Simulation summary

| Crystal | Symmetry | Case | Functional | Atomic volume [Å³ per atom] | observed |
|---|---|---|---|---|---|
| trigonal BiLa₃Se₂ | P3̄m1, trigonal | - | DFT-PBEsol | 29.8 | - |
| tetragonal GaFeMn₂ | P4/mmm, tetragonal | - | MS2 | 11.9 | - |
| Mg3BN3 | P4/mmm | - | DFT-HSE06 | 10.6 | Mg3BN3 (P63/mmc): volume 12.46 Å³/atom (diffraction) |
| trigonal HgCd₅S₃Se₃ | P3m1, trigonal | - | SevenNet-l3i5 (machine-learned potential) | 28.2 | - |
| trigonal CrW₂TiN₄ | P3m1, trigonal | P3m1-ordered, unlike-pair fraction 14% | DFT-r2SCAN | 9.6 | - |
| rhombohedral Ga₄CdSb₄Se | R3m, rhombohedral | biaxial ε∥ = -0.8%, (0001) plane | DFT-PBEsol | 28.2 | - |
| trigonal BiPtTlO₆ | P312, trigonal | - | DFT-PBEsol | 13.2 | - |
| Hg3Zn2S5 | I-4m2 | - | Stillinger-Weber (force field) | 22.8 | - |
| orthorhombic GeSc₂S₂Te₂ | Imm2, orthorhombic | +1.5% axial strain in the [010] direction | PET-MAD-S 1.6 (machine-learned potential) | 25.5 | - |
| rhombohedral Ga₃Co₄Ge | R3, rhombohedral | - | MACE-MPA-0 (machine-learned potential) | 12.5 | - |
| cubic Cu₁₆AuAg₃Hf₄ | P4̄3m, cubic | pressure: 4.5 GPa | DFT-PBEsol | 13.1 | - |
| monoclinic C₁₀H₂₄P₂O₄ | C2/m, monoclinic | pressure: 2 GPa | rVV10 | 8.3 | - |
| hexagonal Ni₃Sb | P6₃/mmc, hexagonal | pressure: 20 GPa | DFT-r2SCAN | 11.5 | Ni3Sb (Pmmn) at ambient pressure: volume 13.02 Å³/atom (diffraction) |
| orthorhombic GeAsSe | Pnna, orthorhombic | +3% axial strain in the [100] direction | PET-MAD-S 1.6+D3(BJ) (machine-learned potential) | 25.9 | unstrained GeAsSe (Pnna): volume 24.94 Å³/atom (diffraction) |
| triclinic C₁₇Fe₅NiO₁₆ | P1̄, triclinic | - | PET-OMat-S+D3(BJ) (machine-learned potential) | 14.9 | volume 15.32 Å³/atom (296 K, diffraction) |
| rhombohedral Ga₅In₂PSb₆ | R3m, rhombohedral | pressure: 0.5 GPa | DFT-PBEsol | 28.7 | - |